Simulation summary

Q: What does HSE06@PBE give for 2H-SiC (space group P63mc)?
A: The computed direct band gap is 5.075 eV.
As measured, SiC (3C, F-43m) has a smallest direct gap of 6.0 eV (298 K).

Task: estimate the r2SCAN+rVV10 result for B3N2As (space group I-4m2) (-3% uniaxial strain along [100]).
Answer: computed direct band gap 0.762 eV

Task: estimate the HSE06@PBE result for LiC (space group Immm).
Answer: computed direct band gap 4.704 eV

Task: estimate the HSE06@PBE result for w-BN (space group P63mc) (at 16 GPa).
Answer: computed direct band gap 10.19 eV
Experiment gives BN (hexagonal (layered), P63/mmc) a smallest direct gap of 6.42 eV (film, 300 K, photocurrent excitation spectroscopy).

Task: estimate the HSE06@PBE result for Rb3NbO8 (space group I-42m).
Answer: computed direct band gap 5.320 eV

Task: estimate the GW (G0W0@PBEsol) result for NaCl-type strontium sulphide.
Answer: computed direct band gap 4.372 eV
In the lab, SrS (Fm-3m) shows a smallest direct gap of 4.83 eV (NaCl structure, 2 K, at X).

Task: estimate the HSE06@PBE result for B1 calcium sulphide.
Answer: computed direct band gap 4.414 eV
In experiments on CaS (Fm-3m), the smallest direct gap is 5.3 eV.

Task: estimate the GW (G0W0@PBE) result for zinc-blende BeSe (space group F-43m) (-1.5% biaxial strain in the (001) plane).
Answer: computed direct band gap 5.830 eV
In the lab, unstrained BeSe (zincblende, F-43m) shows a smallest direct gap of 5.5 eV (direct gap at zone centre).

Task: estimate the DFT (LDA) result for rock-salt BaTe (space group Fm-3m) (+1.5% uniaxial strain along [001]).
Answer: computed direct band gap 1.784 eV

Q: What does GW (G0W0@PBE) give for beryllium telluride (BeTe) (space group F-43m) (+1% axial strain in the [111] direction)?
A: The computed direct band gap is 4.500 eV.
When unstrained BeTe (F-43m) is measured, the smallest direct gap is 4.1 eV (298 K).

Task: estimate the HSE06@PBE result for cubic cadmium(II) selenide (space group F-43m) ((001)-plane biaxial strain: -0.8%).
Answer: computed direct band gap 1.362 eV
Experiment gives unstrained CdSe (zincblende, F-43m) a band gap of 1.7 eV (300 K).

Task: estimate the PBE0 result for ScAl2N3 (space group P3m1).
Answer: computed direct band gap 5.004 eV

Task: estimate the HSE06@PBE result for InGaAlP3 (space group P3m1) (+2.4% axial strain in the [0001] direction).
Answer: computed direct band gap 1.859 eV

Q: What does AM05 give for gallium(III) chloride (GaCl3) (space group R-3c)?
A: The computed direct band gap is 1.829 eV.

Q: What does DFT-PBEsol give for CaSr2Bi2 (space group P-3m1)?
A: The computed direct band gap is 0.147 eV.

Task: estimate the r2SCAN+D3(BJ) result for CaBe2Sb2 (space group P-3m1).
Answer: computed direct band gap 1.329 eV

Q: What does DFT (r2SCAN) give for AlBP2 (space group P3m1) ((11-20)-plane biaxial strain: -0.5%)?
A: The computed direct band gap is 1.528 eV.

Task: estimate the DFT-PBEsol result for Li3As (space group P63/mmc).
Answer: computed direct band gap 1.803 eV

Q: What does GFN1-xTB (tight binding) give for c-boron monophosphide (+1.2% axial strain in the [111] direction)?
A: The computed direct band gap is 2.972 eV.
Experimentally, BP (F-43m) has a smallest direct gap of 4.25 eV (film, photo- and electroreflectance).

Q: What does HSE06@PBE give for In2AlAs3 (space group I-4m2)?
A: The computed direct band gap is 1.014 eV.

Task: estimate the DFT-PBE result for B2NP (space group P3m1).
Answer: computed direct band gap 1.028 eV

Q: What does DFT-PBEsol give for calcium carbodiimide (CaCN2) (space group R-3m) (external pressure of 2 GPa)?
A: The computed direct band gap is 4.230 eV.

Task: estimate the DFT (LDA) result for Ge2STe (space group R3m).
Answer: computed direct band gap 0.383 eV

Task: estimate the GW (G0W0@PBEsol) result for antifluorite Na2Se (space group Fm-3m).
Answer: computed direct band gap 3.659 eV

Task: estimate the DFT-PBE result for KCaF3 (space group Pm-3m).
Answer: computed direct band gap 6.307 eV
Measurements on KCaF3 (Pnma) find a band gap of 10.86 eV.

Q: What does DFT (r2SCAN) give for cubic Rb3Sb (space group Fm-3m)?
A: The computed direct band gap is 1.195 eV.
When it is measured, the band gap is 1.0 eV (β).

Q: What does HSE06@PBE give for rock-salt LiBr (space group Fm-3m)?
A: The computed direct band gap is 6.293 eV.
Measurements on it find an optical gap of 7.2 eV (lowest absorption peak).

Task: estimate the optB88-vdW result for LaScInN3 (space group I4mm).
Answer: computed direct band gap 0.335 eV

Q: What does HSE06@PBE give for NaSrAs (space group P-62m)?
A: The computed direct band gap is 1.651 eV.

Task: estimate the GW (G0W0@PBE) result for caesium chloride (CsCl) (space group P63/mmc).
Answer: computed direct band gap 7.247 eV
In experiments on CsCl (Pm-3m), the band gap is 8.2 eV.

Q: What does hybrid DFT (HSE06) give for HfSiC2 (space group R3m) ((0001)-plane biaxial strain: +2.4%)?
A: The computed direct band gap is 2.237 eV.

Q: What does GW (G0W0@PBE) give for rutile-type silicon dioxide (-2% axial strain in the [110] direction)?
A: The computed direct band gap is 8.382 eV.
When unstrained SiO2 (P42/mnm) is measured, the optical gap is 8.75 eV (single crystal, 290 K, optical absorption threshold).